- cubic rubidium tetrahydridoborate (F-43m): optB88-vdW bulk modulus 16 GPa; vs measured: RbBH4 (Fm-3m): bulk modulus = 14.5 GPa
- Mn2Al3Si3O11(OH)3 (P21/m): BLYP bulk modulus 116 GPa
- Na<sub>2</sub>ZnSn<sub>2</sub>S<sub>6</sub> (Fdd2): BLYP computed least direct gap 1.46 eV; vs measured: band gap = 2.71 eV (orthorhombic)
- lacunar spinel GaNb<sub>4</sub>S<sub>8</sub>: revTPSS lattice constant a 9.997 Å; vs measured: a = 9.987 Å (50 K, diffraction)